Calculated properties

Q: What does r²SCAN give for Sc2FePd9 (P4/mmm)?
A: The cell volume per atom is 15.3 Å^3/atom.

Task: estimate the r²SCAN result for La₂RhPd₃Ge₄ (P4̄m2, #115).
Answer: cell volume per atom 19.2 Å^3/atom

Task: estimate the r²SCAN result for SrZnOSe (Cmc21).
Answer: cell volume per atom 21.0 Å^3/atom

Task: estimate the r²SCAN result for LaRuSn₂ (P2₁/m, #11).
Answer: cell volume per atom 25.2 Å^3/atom

Q: What does r2SCAN+U give for Pb₃Mn₂PaO₉ (P3̄m1, #164)?
A: The cell volume per atom is 13.4 Å^3/atom.

Q: What does r2SCAN+rVV10 give for Rb₃HoTm₂S₆ (C2/m, #12)?
A: The cell volume per atom is 26.2 Å^3/atom.

Q: What does r2SCAN+rVV10 give for Tl₂ReCl₅F (I4mm, #107)?
A: The cell volume per atom is 24.8 Å^3/atom.

Q: What does r2SCAN+rVV10 give for C₂₀H₂₀CuN₁₀O₈ (P1̄, #2)?
A: The cell volume per atom is 9.6 Å^3/atom.

Q: What does r²SCAN give for UNF (P4/nmm, #129)?
A: The cell volume per atom is 14.7 Å^3/atom.

Q: What does r²SCAN give for SrNi₄Ga₈ (I4/mmm, #139)?
A: The cell volume per atom is 14.6 Å^3/atom.

Q: What does r²SCAN give for CeEu₂Si₄ (Immm, #71)?
A: The cell volume per atom is 22.7 Å^3/atom.

Q: What does r²SCAN give for EuGdAlO₄ (I4mm, #107)?
A: The cell volume per atom is 11.9 Å^3/atom.

Q: What does r2SCAN+rVV10 give for Ca₄Pt₃Bi₈ (P4̄m2, #115)?
A: The cell volume per atom is 27.1 Å^3/atom.

Task: estimate the r2SCAN+rVV10 result for Rb₃Na₂AuP₂ (P6₃/mmc, #194).
Answer: cell volume per atom 30.8 Å^3/atom

Q: What does r²SCAN give for VMo₂Si (P4₂/mmc, #131)?
A: The cell volume per atom is 14.0 Å^3/atom.

Task: estimate the r²SCAN result for Y₆In₃O₂ (I4/mmm, #139).
Answer: cell volume per atom 24.6 Å^3/atom

Task: estimate the r²SCAN result for CsNa₂Cd₂F₇ (I4/mmm, #139).
Answer: cell volume per atom 15.8 Å^3/atom

Task: estimate the r²SCAN result for Pd₈Ge₂Si (C2/m, #12).
Answer: cell volume per atom 14.9 Å^3/atom

Task: estimate the r2SCAN+rVV10 result for La₆SnSe₃S₂ (C2/m, #12).
Answer: cell volume per atom 28.5 Å^3/atom

Q: What does r²SCAN give for Ca₅AuZn₄ (P4/mmm, #123)?
A: The cell volume per atom is 24.2 Å^3/atom.

Task: estimate the r2SCAN+rVV10 result for Ce2Sm2C2I2Br3 (C2/m).
Answer: cell volume per atom 28.4 Å^3/atom

Task: estimate the r²SCAN result for SrPtAuGa₂ (P4/nmm, #129).
Answer: cell volume per atom 20.5 Å^3/atom

Task: estimate the r2SCAN+rVV10 result for HgP₁₅ (P1̄, #2).
Answer: cell volume per atom 20.9 Å^3/atom

Task: estimate the r2SCAN+rVV10 result for CuSbS₃ (R3̄, #148).
Answer: cell volume per atom 20.7 Å^3/atom

Q: What does r²SCAN give for FeRhIr₂ (I4̄m2, #119)?
A: The cell volume per atom is 13.6 Å^3/atom.

Q: What does r²SCAN give for KNaHfF6 (P-31c)?
A: The cell volume per atom is 17.4 Å^3/atom.

Q: What does r²SCAN give for La₆Pd₂C (P2₁/c, #14)?
A: The cell volume per atom is 29.3 Å^3/atom.

Task: estimate the r²SCAN result for ScMgZrTi (P4mm).
Answer: cell volume per atom 21.9 Å^3/atom

Q: What does r²SCAN give for Na₆ZnGe₂ (C2/m, #12)?
A: The cell volume per atom is 24.7 Å^3/atom.

Experiment gives C20H18N4O4 (P-1) a volume of 9.52 Å³/atom (296 K, diffraction).
Task: estimate the r2SCAN+rVV10 result for C₂₀H₁₈N₄O₄ (P1̄, #2).
Answer: cell volume per atom 8.9 Å^3/atom

Task: estimate the r²SCAN result for LaRhCuSn₂ (P4/nmm, #129).
Answer: cell volume per atom 21.5 Å^3/atom

Task: estimate the r²SCAN result for Zr2Zn2Ga (P4/mbm).
Answer: cell volume per atom 17.9 Å^3/atom